DFT results

Within GGA-PBEsol, PuPd2 (I4/mmm, #139) is found to have a mass per unit volume of 13.36 g/cm^3 and a total DOS at the Fermi energy of 4.25 per eV per atom.
Within r2SCAN meta-GGA, spinel Y2CdTe4 (Fd-3m, #227) is found to have a mean atomic volume of 35.7 Å³ per atom.
Within r2SCAN meta-GGA, YCuTe2 (Pnma, #62) is found to have a calculated minimum direct energy gap of 0.85 eV.
Within RPBE, the (100) surface of LaFeGe3 (I4mm) is found to have a dissociative adsorption barrier of gas-phase H2 (RPBE) of 0.11 eV, a RPBE activation energy for H2* dissociation of 0.04 eV, a H2 dissociation TS energy (RPBE) of -0.53 eV, a DFT-RPBE adsorption energy E_ad of molecularly adsorbed H2 of -0.57 eV and a dissociative chemisorption energy of H2 with fragments on neighbouring sites at the RPBE level of -0.61 eV.
Within r2SCAN meta-GGA, NaTeF5 (Cm) is found to have a formation energy from the elements of -2.50 eV atom⁻¹.
Within our DFT code (r2SCAN), gold (100) with layers of MgO, NiO and MgO (bottom to top) at −1% strain is found to have a φ of 3.44 eV, an E_order of 142 meV, a thin-film stress of 0.445 N/m and a work of separation of 0.642 J/m^2.
Within r2SCAN+rVV10, BaSrPtSb(1 1 1) (F-43m, #216) is found to have a surface energy per unit area of 0.18 J/m^2.
Within HSE06 hybrid DFT, MgTiN2 (R-3m, #166) is found to have a calculated minimum direct energy gap of 2.57 eV.
Within VASP (PBE), Au deposited on strained Pd(100) (ε = −2%) at 285 K with a flux of 0.01 ML/s is found to have a step-down barrier E_down of 0.488 eV, a log10(island count per cm2) of 12.62, a bare seed fraction at 1 ML of 5.62 % and a fraction exchanged into the seed of 0.0 %.
Ba2Sr2Nb3O10 (I4/mmm, #139) was studied in r2SCAN+rVV10, where its mean atomic volume equals 14.0 Å³ per atom.
CuAu-ordered CuAlSe2 (P-4m2) was studied in DD-r2SCANH with spin-orbit coupling, where its E_g^dir − E_g (DD-r2SCANH) equals 0.00 eV.
Within the study of doping limits (r2SCAN, against HSE06's band edges), Rb2ScInO4 (P2/m, #10) is found to have a VBM-referenced Fermi energy at the hole-doping limit of 0.74 eV and an n-type doping limit below the conduction band minimum of 1.28 eV.
Within GGA-PBEsol, titanium on a film of 1 MgS atomic layers on (110)-oriented GaAs is found to have a log₁₀ of the areal density of midgap states of 13.62 per eV and cm², a work of separation of 1.27 J/m^2 and a pinning parameter S of 0.38.
AuRhF6 (R-3, #148) was studied in r2SCAN meta-GGA, where its calculated minimum direct energy gap equals 0.51 eV.
Within r2SCAN meta-GGA, Zn2ThGe4O12 (C2/m) is found to have a formation energy from the elements of -2.16 eV atom⁻¹.
Within r2SCAN+rVV10, KPt3 (Pm-3m, #221) (no spin) is found to have a mean atomic volume of 17.1 Å³ per atom.
HfO2: monoclinic HfO2 with 1 N and 1 H added, structure 43bf58 was studied in our DFT code (PBEsol), where its energy change from the start equals -0.40 eV.
MnGaGe (P4/nmm, #129) was studied in r2SCAN meta-GGA, where its magnetization M equals 0.00 μB per atom. Measurements on MnGaGe (P4/nmm) find a net moment of 0.553 μB/atom (at 4.2 K, from the saturation magnetisation).
CsLiMoO4 (I-4) was studied in r2SCAN meta-GGA, where its mean atomic volume equals 20.4 Å³ per atom.
Within r2SCAN meta-GGA, interstitial O in LiGdO2 (Pnma) is found to have an O–host binding energy for a single guest atom of -0.59 eV, a ΔV on adding one O atom of 5.5 Å³ and a change in total magnetic moment of the cell on adding one O atom of 0.00 μ_B.
Within B3LYP-D3(BJ) saddle energies with OrbMol vibrations in transition-state theory, GeMe2(NMe2)2, 150 °C is found to have a log₁₀ of the selectivity S for oxide of 12.7.
+0.6% strained InP with Mg doping of 5 × 10¹⁶ cm⁻³ was studied in VASP (PBEsol), where its dopant ionisation energy equals 28.3 meV, its √⟨r²⟩ equals 3.49 nm and its dopant freeze-out temperature equals 113 K.
AlSb on AlGa3Sb4 at −0.6% strain, cation first was studied in VASP (PBE) (remark: positive if it keeps its carrier in the second material), where its valence band offset equals 0.256 eV and its CBM offset equals 0.492 eV.
Within r2SCAN+rVV10, PdPb3 (Cmce, #64) is found to have a mass per unit volume of 11.83 g/cm^3, an energy above the lowest-energy combination of other phases of 0 meV/atom, a cohesive energy per atom of 3.61 eV atom⁻¹ and a total DOS at the Fermi energy of 0.43 per eV per atom.